{"formula": "Sr₂Cd₂SiGe", "sg": "P4mm, No. 99", "xc": "mBEEF", "cell volume per atom [Å³/atom]": 26}
{"formula": "TiO₂", "sg": "I-4, No. 82", "case": "at the lattice parameters of GeO₂", "measured": "unstrained TiO2 (rutile, P42/mnm): highest zone-centre phonon = 826 cm⁻¹ (B2g, highest Raman-active mode)", "xc": "MACE-MPA-0 (machine-learned potential)", "remark": "without LO-TO splitting", "highest phonon wavenumber at q = 0 (without LO–TO splitting) [1/cm]": 921}
{"formula": "Ca₂ScAuO₆", "sg": "Fm-3m, No. 225", "xc": "r2SCAN+D3(BJ)", "calculated electronic band gap [eV]": 2.2}
{"formula": "L12 Ni₃Sn", "sg": "Pm-3m, No. 221", "case": "under uniaxial strain of +0.8% in the [001] direction", "xc": "r2SCAN+SOC", "density of states within about 0.2 eV of the Fermi energy [states/eV per atom]": 0.669, "Fermi-surface average of v_F [10⁵ m/s]": 1.483, "E_strain [meV per atom]": 0.430, "uniaxial stress (+ tensile, − compressive) [GPa]": 1.410}
{"formula": "CdCu₂ZnO₄", "sg": "P-42m, No. 111", "xc": "MS-B86bl", "net spin moment [μ_B/atom]": 0.2}
{"formula": "ZnBeSi2As4", "sg": "I-4", "xc": "GGA-PBEsol", "remark": "doubtful", "direction-averaged optical dielectric constant": 11.93, "average lattice thermal conductivity at 300 K [W/(m·K)]": 34.52, "lattice contribution to the thermal conductivity normal to the c axis at 300 K [W/(m·K)]": 35.22, "lattice thermal conductivity in the c direction at 300 K [W/(m·K)]": 33.11, "directionally averaged lattice thermal conductivity at 300 K without isotope scattering [W/(m·K)]": 36.19, "direction-averaged n(0)": 3.454}
{"formula": "InGaSb₂", "sg": "Cm, No. 8", "measured": "Ga0.5In0.5Sb (alloy, F-43m): band gap = 0.43 eV", "xc": "M05", "calculated direct band gap [eV]": 0.920}
{"formula": "Zr3Cu2", "sg": "I4/mmm", "xc": "r2SCAN+SOC", "cell volume per atom [Å³/atom]": 18}
{"formula": "palladinite (PdO)", "case": "under uniaxial strain of +1% in the [001] direction", "xc": "LAK", "E_strain [meV per atom]": 0.744, "uniaxial stress (+ tensile, − compressive) [GPa]": 1.877}
{"formula": "3R-NbS₂", "xc": "vdW-DF3-opt2", "cell volume per atom [Å³/atom]": 19}
{"formula": "HgSbO2I", "sg": "P21/m", "xc": "r²SCAN", "remark": "without LO-TO splitting", "highest phonon wavenumber at q = 0 (without LO–TO splitting) [1/cm]": 590}
{"formula": "Ti₂NbAl₅", "sg": "Pmmm, No. 47", "xc": "SCAN", "density of states within about 0.2 eV of the Fermi energy [states/eV per atom]": 0.388}
{"formula": "chalcopyrite MgGeAs₂", "xc": "HSE", "heat of formation [eV/atom]": -0.4}
{"formula": "CaHfN2", "sg": "R-3m", "xc": "PET-OMat-S (machine-learned potential)", "heat of formation [eV/atom]": -0.9}
{"formula": "BaAu₅", "sg": "F-43m, No. 216", "measured": "BaAu5 (P6/mmm): volume = 21.23 Å³/atom (diffraction)", "xc": "DFT-LDA", "cell volume per atom [Å³/atom]": 20}
{"formula": "Ca₂Ag₃Au₃Ga₄", "sg": "Imm2, No. 44", "xc": "r²SCAN", "density of states within about 0.4 eV of the Fermi energy [states/eV per atom]": 0.318, "maximum zone-centre phonon frequency ω_max of the modelled cell [1/cm]": 226.1, "alloy formation enthalpy from the Cmmm parent compounds CaAg₃Ga₂ and CaAu₃Ga₂ [meV per atom]": -24.63}
{"formula": "ScAgGa", "sg": "P-6m2", "xc": "GGA-PBEsol", "elastic-constant Debye temperature T_D [K]": 345.8}
{"formula": "Pb2SnS3", "sg": "Immm", "xc": "HSE", "calculated electronic band gap [eV]": 0.4}
{"formula": "Ca₂MoO₅", "sg": "C2, No. 5", "xc": "r²SCAN", "cell volume per atom [Å³/atom]": 15}
{"formula": "CdHg3Se4", "sg": "I-42m", "xc": "r²SCAN", "unit-cell parameter a [Å]": 6.170, "cell length c [Å]": 12.35, "density ρ [g/cc]": 7.279, "mean nearest-neighbour distance [Å]": 2.665}
{"formula": "LuNi2P2", "sg": "P-3m1", "xc": "r²SCAN", "phonon-limited in-plane resistivity ρ_ab at 300 K [uOhm cm]": 22.54, "c-axis resistivity due to electron-phonon scattering at 300 K [uOhm cm]": 34.42, "λ_ep": 0.596, "electronic mean free path ℓ at 300 K [nm]": 4.958}
{"formula": "TaNb₂Mn₃", "sg": "P4/mmm, No. 123", "xc": "r2SCAN+SOC", "density of states within about 0.2 eV of the Fermi energy [states/eV per atom]": 0.293}
{"formula": "Mn₄Al₄Si₃Ge", "sg": "I4mm, No. 107", "xc": "GGA-PBEsol", "net spin moment [μ_B/atom]": 0.5}
{"formula": "In₂GaPSb₂", "sg": "I-4m2, No. 119", "xc": "r²SCAN", "cell volume per atom [Å³/atom]": 30}